hexagonal close-packed titanium
functional: DFT-PBE
electronic density of states near the Fermi level (within about 0.2 eV): 1.039 states/eV per atom
average band velocity magnitude at EF: 2.584 10⁵ m/s

Hg2SeS (space group P-4m2)
functional: DFT-PBEsol
cell volume per atom: 27.2 Å³ per atom

InScN2 (space group P3m1)
functional: DFT-PBEsol
remark: without LO-TO splitting
ω_max(Γ): 561 cm⁻¹

Mg3PbSe4 (space group P-43m)
functional: mBJ
orientationally averaged effective hole mass (harmonic average): 0.923 m0

IrAsSe (space group P213)
functional: DFT-PBEsol
cell volume per atom: 17.5 Å³ per atom

B3 zinc(II) oxide
functional: DFT (LDA)
average electron effective mass: 0.12 m0
expt.: ZnO (P63mc): electron mass 0.24 mₑ

titanium dicarbide (space group P6/mmm), same cell size and shape as TiB2
functional: DFT-PBE
electronic density of states near the Fermi level (within about 0.2 eV): 0.402 states/eV per atom
average band velocity magnitude at EF: 6.564 10⁵ m/s

HfTiO4 (space group I41/amd)
functional: DFT-PBEsol
ρ_calc: 6.713 g/cm3
nearest-neighbor distance averaged over all atoms: 1.845 Å
cell parameter a: 6.737 Å
unit cell dimension c: 6.330 Å
Ti-site bond length averaged over the 4 nearest neighbours: 1.796 Å
expt.: HfTiO4 (Pbcn): density 7.21 g/cm³

TaVCN (space group P3m1), on the lattice of TaNbCN
functional: DFT (LDA)
electronic density of states near the Fermi level (within about 0.2 eV): 0.942 states/eV per atom
average band velocity magnitude at EF: 2.250 10⁵ m/s
maximum local spin moment: 0.001 μB

ZrWN (space group P4/nmm)
functional: DFT-PBE
calculated energy band gap: 0.00 eV

ZrTaC2 (space group P4/mmm)
functional: DFT-PBEsol
resistivity–mean free path product in the basal plane: 10.16 10⁻¹⁶ Ω m²
out-of-plane (c-axis) ρλ product: 9.295 10⁻¹⁶ Ω m²

CaF2 (space group Fm-3m), -3% biaxial strain in the (001) plane
functional: DFT-PBE
average electron effective mass: 0.55 m0